* Be₂Zn₃S₂Te₃ (space group R3m, No. 160): r²SCAN atomic volume 22.7 Å³ per atom
* RhAl₇ (space group P4/mmm, No. 123): HSE atomic volume 15.3 Å³ per atom
* Ba₂TlSbO₆ (space group I4/m, No. 87): rVV10 atomic volume 15.6 Å³ per atom
* Sc₂HfN₃ (space group Immm, No. 71): HSE atomic volume 11.3 Å³ per atom
* Sn₂GeSi (space group P4̄m2, No. 115), -1% (001) biaxial strain: revTPSS atomic volume 27.8 Å³ per atom
* gamma′-Ni3Al (space group Pm-3m), +1% uniaxial strain along [001]: r²SCAN atomic volume 11.0 Å³ per atom
* B₇P₂Bi₃Sb₂ (space group R3m, No. 160): SevenNet-l3i5 (machine-learned potential) atomic volume 17.4 Å³ per atom
* BaRh₂Ga₃ (space group P6/mmm, No. 191): HSE atomic volume 19.3 Å³ per atom
* titanium arsenide (space group P6₃/mmc, No. 194), under 2.5 GPa: PET-MAD-S 1.6 (machine-learned potential) atomic volume 16.9 Å³ per atom
* CaZn₇O₈ (space group P3m1, No. 156): r²SCAN atomic volume 12.4 Å³ per atom
* Ti₃Zn₂Ga (space group P4/mmm, No. 123): SCAN+rVV10 atomic volume 15.0 Å³ per atom
* PoCl (space group C2/m, No. 12), +2.25% (001) biaxial strain: r²SCAN+D3(BJ) atomic volume 31.9 Å³ per atom
* Mg₃InGe₈ (space group R3̄m, No. 166): MACE-MPA-0 (machine-learned potential) atomic volume 21.9 Å³ per atom
* Th₄N₄Br₃Cl (space group I4mm, No. 107): PET-MAD-S 1.6 (machine-learned potential) atomic volume 21.2 Å³ per atom
* 1T-tantalum diselenide, -1.6% strain applied along the [112̄0] axis: HSE06+D3(BJ) atomic volume 20.0 Å³ per atom [expt.: unstrained TaSe2 (P63/mmc): volume = 21.75 Å³/atom (diffraction)]
* InSiTe₂S (space group C2, No. 5): rVV10 atomic volume 29.2 Å³ per atom